Calculated properties

When La₃As₂S (Immm) is calculated with GGA-PBEsol, the ΔEf is -1.80 eV per atom.

We ran HISS on VCa₃O₄ (Cmmm) (remark: not the ground state; doubtful) and found that its average electron effective mass is 0.55 m_e.

We ran MACE-MPA-0 (machine-learned potential) on H4SnNI3 (R3) and found that its elastic stiffness constant C44 is 3.81 GPa, its Poisson's ratio from the Hill-averaged bulk and shear moduli is 0.318, its isotropic aggregate VP is 2.074 km/s, its S-wave velocity of the polycrystalline material is 1.071 km/s and its θD from the mean sound velocity is 117.0 K.

We ran GGA-PBEsol on CoCu2In2 (P3m1) and found that its lowest Γ-point phonon frequency excluding acoustic modes (imaginary reported as negative) is 97.81 cm⁻¹.

When SnAg₄Sb (C2/m) is calculated with r2SCAN meta-GGA, the ΔEf is 0.08 eV per atom.

We ran r2SCAN meta-GGA on Ti₃Te (Pm3̄n) and found that its atomic volume is 17.4 Å3/atom.

When cubic AlN (F4̄3m) (+2.4% shear strain between [001] and [110]) is calculated with GGA-PBEsol (remark: without LO-TO splitting), the highest Γ-point phonon frequency is 656 cm⁻¹. Measurements on AlN (F-43m) find a highest zone-centre phonon of 646 cm⁻¹ (film, infrared spectroscopic ellipsometry).

We ran MACE-MPA-0 (machine-learned potential) on CuNiScMg (F4̄3m) and found that its ΔEf is -0.28 eV per atom.

When GaPd₄ (Cmmm) is calculated with r2SCAN meta-GGA, the D_calc is 10.41 g/cm³, the mean NN distance is 2.495 Å, the a-axis lattice constant is 3.997 Å, the unit cell dimension b is 10.09 Å, the lattice parameter c is 3.919 Å and the mean bond length between the Ga site and its 8 nearest neighbours is 2.496 Å.

When CsCl₂ (C2/m) (on the lattice of CsBr2) is calculated with PBE0, the lowest Γ-point phonon frequency excluding acoustic modes (imaginary reported as negative) is 25.04 cm⁻¹.

We ran GGA-PBEsol on AlZnCa (F4̄3m) and found that its mean density of states in a window of roughly ±0.2 eV centred on EF is 0.968 states/eV per atom, its mean Fermi velocity ⟨vF⟩ is 3.215 10⁵ m/s, its orientationally averaged unscreened plasma frequency is 3.866 eV and its direction-averaged ρλ is 13.65 10⁻¹⁶ Ω m².

We ran GGA-PBEsol on IrSrGe₃ (I4mm) and found that its ρ(300 K) is 25.3 micro-ohm cm.

When Al₂SrBa₂O₆ (C2/m) is calculated with GGA-PBEsol, the average electron effective mass is 0.41 m_e.

We ran r2SCAN meta-GGA on InSr₃O (Pm3̄m) and found that its atomic volume is 28.2 Å3/atom.

We ran rigid-ion Morse (force field) on Sn₂ZrO₆ (P3̄1m) and found that its lowest Γ-point phonon frequency excluding acoustic modes (imaginary reported as negative) is 125.2 cm⁻¹.

When ScHg₂AgSe₃S (Cm) is calculated with r2SCAN+rVV10, the atomic volume is 27.1 Å3/atom.